{"formula": "cubic AlRu3", "sg": "Fm-3m, cubic", "xc": "PBEsol", "calculated band gap [eV]": 0.00}
{"formula": "hexagonal diamond elemental silicon", "case": "+1% (0001) biaxial strain", "xc": "SCAN", "calculated band gap [eV]": 0.65, "expt.": "unstrained Si (4-layer polytype, P63/mmc): band gap = 1.2 eV (optical transmission)"}
{"formula": "tetragonal Al2AsInP2", "sg": "I-4m2, tetragonal", "case": "constrained to the InAl2P2Sb lattice", "xc": "HSE06@PBE", "calculated band gap [eV]": 1.98}
{"formula": "tetragonal SnF4 (tin tetrafluoride)", "sg": "I4/mmm, tetragonal", "xc": "HSE06@PBE", "calculated band gap [eV]": 5.36}
{"formula": "B2AsSb", "sg": "P-4m2", "case": "at 8 GPa", "xc": "LDA", "calculated band gap [eV]": 0.75}
{"formula": "BaGaGeH", "sg": "P3m1", "xc": "PBEsol", "calculated band gap [eV]": 0.18}
{"formula": "tetragonal CdS3Zn2", "sg": "I-4m2, tetragonal", "xc": "PBE0@PBE", "calculated band gap [eV]": 3.48}
{"formula": "rhombohedral CaCN2 (calcium carbodiimide)", "sg": "R-3m, rhombohedral", "case": "at 20 gigapascals", "xc": "GLLB-SC", "calculated band gap [eV]": 6.06}
{"formula": "cubic zinc(II) sulfide", "case": "-1% (001) biaxial strain", "xc": "PBEsol+D3", "calculated band gap [eV]": 2.45, "expt.": "unstrained ZnS (sphalerite, F-43m): band gap = 3.6 eV (at Γ)"}
{"formula": "alpha-sodium cobalt oxide", "case": "at 10 gigapascals", "xc": "GLLB-SC", "calculated band gap [eV]": 2.58}
{"formula": "InP (indium(III) phosphide)", "case": "at 3 gigapascals", "xc": "PBEsol", "calculated band gap [eV]": 0.78, "expt.": "InP (zincblende, F-43m) at ambient pressure: band gap = 1.34 eV (300 K, direct)"}
{"formula": "cubic ordered Na0.25Li1.75Se", "sg": "P-43m, cubic", "xc": "PBEsol", "calculated band gap [eV]": 2.92}